We ran MS-B86bl on Co incorporated on the Ni sublattice (Co<sub>Ni</sub>) in NiAlGe in F-43m (1 in every 8 substituted) and found that its electronic DOS in a window of about ±0.4 eV centered on the Fermi energy is 0.371 states/eV per atom.
We ran hybrid DFT (HSE06) on F incorporated on the C sublattice (F<sub>C</sub>) (site 2 of 2) in Ta<sub>4</sub>AlC<sub>3</sub> MAX phase (with 16.7% fluorine) and found that its electronic DOS in a window of about ±0.4 eV centered on the Fermi energy is 0.348 states/eV per atom.
We ran HSEsol on Cl substituting for Se in Zr3Ti3CoSe2 in P-62m (16.7% Cl) and found that its electronic DOS in a window of about ±0.4 eV centered on the Fermi energy is 0.478 states/eV per atom.
We ran vdW-DF3-opt2 on L10 VRh and found that its electronic DOS in a window of about ±0.4 eV centered on the Fermi energy is 1.109 states/eV per atom.
When CoPd<sub>3</sub> in P4/mmm is calculated with DFT (r2SCAN) (remark: doubtful: the cells may be in different spin or electronic states, so their differences needn't come from the stated change), the electronic DOS in a window of about ±0.4 eV centered on the Fermi energy is 0.951 states/eV per atom, the near-E<sub>F</sub> spin polarization is -53.22 % and the highest spin moment of any atom is 2.273 μB. Experiment gives CoPd3 (alloy, Fm-3m) an ordered moment of 2 μB (for Co, neutron diffuse scattering).
When Ir incorporated on the Pd sublattice (Ir<sub>Pd</sub>) in PdTe<sub>2</sub> (palladium ditelluride) in P-3m1 (with 25% iridium) is calculated with r2SCAN+SOC, the electronic DOS in a window of about ±0.4 eV centered on the Fermi energy is 0.410 states/eV per atom.
When In<sub>3</sub>Ga<sub>3</sub>As<sub>2</sub>Sb<sub>4</sub> in C222 is calculated with DFT (r2SCAN), the electronic DOS in a window of about ±0.4 eV centered on the Fermi energy is 0.373 states/eV per atom.
When Cd incorporated on the Nb sublattice (Cd<sub>Nb</sub>) in A15 triniobium germanide (1 in every 24 substituted) is calculated with DFT (r2SCAN), the electronic DOS in a window of about ±0.4 eV centered on the Fermi energy is 0.824 states/eV per atom.
When neutral antisite Pd on the Y sublattice (Pd<sub>Y</sub>) in YPdSn in P31m (calculated in a cell of 27 atoms) is calculated with GAM (remark: doubtful: it relaxed to a cell whose proportions differ from the given one's by over 8%), the electronic DOS in a window of about ±0.4 eV centered on the Fermi energy is 0.515 states/eV per atom.
When a neutral Zn-on-Au antisite in Nb4AuZnC2 in P-6m2 (32-atom cell) is calculated with DFT (r2SCAN), the electronic DOS in a window of about ±0.4 eV centered on the Fermi energy is 0.451 states/eV per atom.
We ran optB88-vdW on RuCd<sub>6</sub> in Fm-3m and found that its electronic DOS in a window of about ±0.4 eV centered on the Fermi energy is 0.434 states/eV per atom.
We ran DFT (r2SCAN) on a neutral Si interstitial in BaSi6 in Cmcm (28-atom cell) and found that its electronic DOS in a window of about ±0.4 eV centered on the Fermi energy is 0.320 states/eV per atom.
When a neutral H interstitial in SnSi5 in P3m1 (36-atom cell) is calculated with DFT (LDA), the electronic DOS in a window of about ±0.4 eV centered on the Fermi energy is 0.187 states/eV per atom.
When neutral antisite Pt on the Mg sublattice (Pt<sub>Mg</sub>) in MgTiPtPd in F-43m (calculated in a cell of 32 atoms) is calculated with HSE03, the electronic DOS in a window of about ±0.4 eV centered on the Fermi energy is 0.590 states/eV per atom.
When Ba<sub>2</sub>Au<sub>3</sub>Zn<sub>4</sub>Sn in C222 is calculated with DFT (r2SCAN), the electronic DOS in a window of about ±0.4 eV centered on the Fermi energy is 0.471 states/eV per atom.
When AuCu<sub>2</sub> in P6<sub>3</sub>/mmc is calculated with PBEsol+D3(BJ)+SOC, the electronic DOS in a window of about ±0.4 eV centered on the Fermi energy is 0.329 states/eV per atom.